Calculated properties

Crystal, Space group, Case, Method, Result, measured
trigonal KSnGeH, P3m1, -, HSE06 hybrid DFT, magnetic moment per atom 0.00 Bohr magnetons per atom, -
orthorhombic Li3MgZn2Sb3, Imm2, -, HSE06 hybrid DFT, cell volume per atom 22.4 Å³ per atom, -
2H-TaS2, P63/mmc, -, r²SCAN+rVV10, cell volume per atom 19.5 Å³ per atom, volume = 19.18 Å³/atom (diffraction)
orthorhombic ScSiAsSe2, Pmn2_1, temperature: 300, Boltzmann equation in PET-OMAD (on a structure that the potential relaxed and DFT didn't), MLIP-BTE mean free path Λ50 at 50% thermal conductivity accumulation at room temperature 32.6 nm, -
cubic Cs2SeF6, Fm-3m, -, r²SCAN+rVV10, maximum zone-center phonon frequency without the nonanalytic correction 522 1/cm; position of the strongest Raman peak between 120 and 400 cm⁻¹ 223 1/cm; Raman scattering efficiency of the strongest peak in the 120–400 cm⁻¹ range 75.2 10⁻⁹ per cm and steradian; combined scattering efficiency of all Raman peaks from 120 to 400 cm⁻¹ (longitudinal optical phonons omitted) 113.3 10⁻⁹ per cm and steradian; peak area of the strongest Raman mode in the 120–400 cm⁻¹ region normalized to the area of the entire spectrum 35 %, -
tetragonal NH4CuCl2, I-4, -, r²SCAN+D4, magnetic moment per atom 0.00 Bohr magnetons per atom, -
cubic SrH2, Fm-3m, "temperature: 300, carriers: holes, doping: 19", strained cells' stresses (r²SCAN+rVV10), longitudinal modulus CL as entered in AMSET 74 GPa, -
tetragonal CsLiCl2, P4/nmm, -, r²SCAN+rVV10, E_f -2.23 eV/atom, -
beta-Nb2C, -, -, r2SCAN meta-GGA, magnetic moment per atom 0.00 Bohr magnetons per atom, -
rhombohedral Cu2InGaO4, R-3m, -, r2SCAN meta-GGA, magnetic moment per atom 0.00 Bohr magnetons per atom, -
TaNbSn, P3112, -, r2SCAN meta-GGA, cell volume per atom 19.2 Å³ per atom, -
orthorhombic Li2Tl, Cmcm, -, r2SCAN meta-GGA, cell volume per atom 18.9 Å³ per atom, -